DFT (r2SCAN) run on TiHf2VO8 [C222], -2% biaxial strain in the (100) plane finished: spin polarization ratio near the Fermi energy = 98.33 %, largest atomic spin magnetic moment = 0.870 Bohr magnetons, average in-plane normal stress (+ tensile, − compressive) = -3.567 GPa
HSE06+D3 run on rhombohedral carbon oxysulfide (COS) [R3m], under an applied pressure of 2 GPa (remark: without LO-TO splitting) finished: highest optical phonon frequency at Γ = 2096 cm^-1 [expt.: COS (R3m): highest zone-centre phonon = 2004 cm⁻¹ (film, 65 K, infrared transmission at normal incidence)]
PET-OMat-S (machine-learned potential) run on rhombohedral C3 N6 Y2 [R-3c], biaxially strained by +2.4% in the (0001) plane finished: E(ε) − E(0) = 5.282 meV per atom, average in-plane normal stress (+ tensile, − compressive) = 2.112 GPa
DFT (r2SCAN) run on orthorhombic As8 In1 Pb1 Si2 Zn4 [Amm2], uniaxial [010] strain of -1% finished: density of states within about 0.4 eV of the Fermi energy = 0.293 states/eV per atom, E(ε) − E(0) = 0.521 meV per atom, uniaxial tensile stress (negative in compression) = -0.621 GPa
DFT (r2SCAN) run on tetragonal Mo1 Ni4 [I4/m], biaxially strained by +2% in the (110) plane finished: density of states within about 0.2 eV of the Fermi energy = 1.013 states/eV per atom, E(ε) − E(0) = 8.916 meV per atom, average in-plane normal stress (+ tensile, − compressive) = 6.187 GPa
HSE03 run on FeN [I4/mmm] finished: calculated electronic band gap = 0.00 eV
HSE06@PBE run on rhombohedral Al1 Ga3 O6 [R3] finished: calculated E_g^dir = 5.276 eV [expt.: Al0.5Ga1.5O3 (alloy, monoclinic beta, C2/m): band gap = 5.15 eV (film, XPS energy loss onset)]
DFT-PBEsol run on tetragonal Cu2 Hg1 Se4 Si1 [I-42m] finished: single-crystal elastic constant C44 = 34.47 GPa, VRH Poisson's ratio = 0.339, longitudinal sound velocity v_l (polycrystalline) = 4.034 km/s, isotropic aggregate V_S = 1.991 km/s, θ_D from the mean sound velocity = 237.3 K
DFT-PBEsol run on SnZn2SeTe2 [P3m1] finished: formation energy = -0.28 eV per atom
DFT-PBEsol run on Ir5CoAl4 [P4/mmm] finished: density of states within about 0.2 eV of the Fermi energy = 0.525 states/eV per atom, spin polarization ratio near the Fermi energy = -58.71 %, largest atomic spin magnetic moment = 1.970 Bohr magnetons
SevenNet-0 (machine-learned potential) run on trigonal Co10 Nb1 W1 [P312] finished: formation energy = -0.07 eV per atom
DFT (LDA) run on monoclinic Cs1 I2 Na1 O6 [Pm] finished: calculated E_g^dir = 3.104 eV
MACE-MPA-0 (machine-learned potential) run on hexagonal Br1 H1 O1 Pb1 [P63mc] finished: B_0 = 38 GPa
DFT (r2SCAN) run on tetragonal Bi1 Cl1 Mg4 Se2 [I4/mmm] finished: formation energy = -1.10 eV per atom
DFT (r2SCAN) run on tetragonal Cd1 Pb6 S7 [I4/mmm], biaxially strained by -0.5% in the (001) plane finished: calculated electronic band gap = 0.99 eV
DFT (r2SCAN) run on Ta8Co [I4/mmm], -3% biaxial strain in the (001) plane, other dimensions held finished: density of states within about 0.2 eV of the Fermi energy = 0.735 states/eV per atom, average in-plane normal stress (+ tensile, − compressive) = -16.21 GPa